Calculated properties

Within r2SCAN, Pt<sub>5</sub>Cd (No. 123) (remark: without LO-TO splitting) is found to have a highest Γ-point phonon frequency of 182 cm-1.

Within PBEsol, Hg<sub>4</sub>S<sub>2</sub>SeTe (No. 121) (constrained to the Cd<sub>4</sub>S<sub>2</sub>SeTe lattice) (remark: without LO-TO splitting) is found to have a highest Γ-point phonon frequency of 261 cm-1.

In experiments on SiP (Cmc21), the highest zone-centre phonon is 554 cm⁻¹ (polarised Raman). Within rVV10, SiP (R3m) (remark: without LO-TO splitting) is found to have a highest Γ-point phonon frequency of 525 cm-1.

KSrTlCl<sub>6</sub> (No. 149) was studied in r²SCAN+D4 (remark: without LO-TO splitting), where its highest Γ-point phonon frequency equals 243 cm-1.

Within PBEsol, HfTiW<sub>6</sub> (No. 65) (remark: without LO-TO splitting) is found to have a highest Γ-point phonon frequency of 293 cm-1.

Within HSE06, InGa<sub>4</sub>P<sub>5</sub> (No. 119) (remark: without LO-TO splitting) is found to have a highest Γ-point phonon frequency of 386 cm-1.

TaNbCo<sub>6</sub> (No. 123) was studied in PBEsol (remark: without LO-TO splitting), where its highest Γ-point phonon frequency equals 268 cm-1.

SrCu<sub>2</sub>Si (No. 194) was studied in PET-MAD-S 1.6 (machine-learned potential) (remark: without LO-TO splitting), where its highest Γ-point phonon frequency equals 337 cm-1.